[DFT-PBE] YSc2Al2N5 (C2/m): calculated largest spacing between adjacent energy levels near the Fermi level = 0.624 eV, calculated E_LUMO − E_HOMO = 0.624 eV
[HSE06@PBE] CsO (cesium peroxide) (Immm): calculated largest spacing between adjacent energy levels near the Fermi level = 3.298 eV, calculated E_LUMO − E_HOMO = 3.298 eV
[DFT-HSE06] TlAlPAs (P3m1): calculated largest spacing between adjacent energy levels near the Fermi level = 0.290 eV, calculated E_LUMO − E_HOMO = 0.290 eV
[DFT-HSE06] In3GaP4 (Cm), neutral In-on-Ga antisite, 32-atom cell (remark: doubtful): calculated largest spacing between adjacent energy levels near the Fermi level = 1.527 eV [experimental value: In0.75Ga0.25P (P63mc): band gap = 1.6 eV (nanostructure, 10 K, photoluminescence assigned to band-to-band emission)]
[DFT-r2SCAN] MgCdGa2Al2O8 (Imm2): calculated largest spacing between adjacent energy levels near the Fermi level = 3.484 eV, calculated E_LUMO − E_HOMO = 3.484 eV
[mBJ] MgCd2SeTe2 (P3m1), Bi substituting for Se, 1 in 4: calculated largest spacing between adjacent energy levels near the Fermi level = 0.527 eV, calculated E_LUMO − E_HOMO = 0.466 eV
[DFT-HSE06] NaNbO3 (R3c), Zn substituting for Na, 25% Zn (remark: doubtful: the moment doesn't fit the electron count, so bands are partly filled on this k-mesh): calculated largest spacing between adjacent energy levels near the Fermi level = 3.611 eV, calculated E_LUMO − E_HOMO = 0.000 eV, total spin magnetic moment of the cell = 0.500 Bohr magnetons, maximum local spin moment = 0.154 Bohr magnetons [experimental value: undoped NaNbO3 (Pbcm): band gap = 3.4 eV (approximate typical value)]
[HSE06@PBE] In8TeSeS6 (Cm), neutral selenium on the sulfur site (site 4 of 4), 32 atoms per supercell: calculated largest spacing between adjacent energy levels near the Fermi level = 1.751 eV, calculated E_LUMO − E_HOMO = 1.751 eV